First-principles data

K$_{3}$In$_{2}$Br$_{5}$ (I4/mmm, No. 139), -2.4% biaxial strain in the (100) plane / r²SCAN / lattice parameter c: 32.28 angstrom / ρ$_{calc}$: 3.516 g/cm3 / mean NN distance: 3.222 angstrom / distance from indium to the closest atom in its first coordination shell: 3.228 angstrom / maximum distance from In to its first-shell neighbors: 3.306 angstrom / ε$_{zz}$ (z normal to the (100) plane): 2.293 %
VAu$_{2}$ (C2/m, No. 12) / r²SCAN (remark: doubtful) / lattice parameter c: 4.872 angstrom
Fe$_{4}$ZnGa$_{3}$ (R-3m, No. 166), -0.8% uniaxial strain along [1-100] / GGA-PBEsol / lattice parameter c: 19.82 angstrom / ρ$_{calc}$: 8.884 g/cm3 / mean NN distance: 2.461 angstrom / distance from gallium to the closest atom in its first coordination shell: 2.460 angstrom / maximum distance from Ga to its first-shell neighbors: 2.489 angstrom / avg. transverse strain ε$_{T}$: 0.267 %
IrGe$_{4}$ (P3$_{1}$21, No. 152), -1% uniaxial strain along [11-20] / r²SCAN / lattice parameter c: 7.816 angstrom / ρ$_{calc}$: 9.196 g/cm3 / mean NN distance: 2.548 angstrom / distance from germanium to the closest atom in its first coordination shell: 2.530 angstrom / maximum distance from Ge to its first-shell neighbors: 3.143 angstrom / avg. transverse strain ε$_{T}$: 0.285 % [observed: unstrained IrGe4 (hexagonal, P3121): a = 6.211, c = 7.77 Å]
bismuth oxyselenide (I4/mmm, No. 139), -1.5% uniaxial strain along [100] / HSE / lattice parameter c: 12.29 angstrom / ρ$_{calc}$: 9.609 g/cm3 / mean NN distance: 2.491 angstrom / distance from selenium to the closest atom in its first coordination shell: 3.274 angstrom / maximum distance from Se to its first-shell neighbors: 3.898 angstrom / avg. transverse strain ε$_{T}$: 0.465 % [observed: unstrained Bi2O2Se (tetragonal layered, I4/mmm): a = 3.88, c = 12.16 Å]
Zr$_{5}$Te$_{4}$ (I4/m, No. 87), +3% uniaxial strain along [100] / r²SCAN / lattice parameter c: 3.860 angstrom / ρ$_{calc}$: 6.944 g/cm3 / mean NN distance: 2.956 angstrom / distance from tellurium to the closest atom in its first coordination shell: 2.935 angstrom / maximum distance from Te to its first-shell neighbors: 3.106 angstrom / avg. transverse strain ε$_{T}$: -0.989 % [observed: unstrained Zr5Te4 (I4/m): a = 10.766, c = 3.842 Å (293 K, diffraction)]
Mn$_{3}$Pt (P-4m2, No. 115), +1.6% uniaxial strain along [100] / GGA-PBEsol / lattice parameter c: 3.742 angstrom / ρ$_{calc}$: 11.79 g/cm3 / mean NN distance: 2.561 angstrom / distance from platinum to the closest atom in its first coordination shell: 2.564 angstrom / maximum distance from Pt to its first-shell neighbors: 2.695 angstrom / avg. transverse strain ε$_{T}$: -0.442 %
PbF4 (C2/c) / HSE06+D3 (remark: doubtful: two programs disagree under rev-vdW-DF2) / lattice parameter c: 7.154 angstrom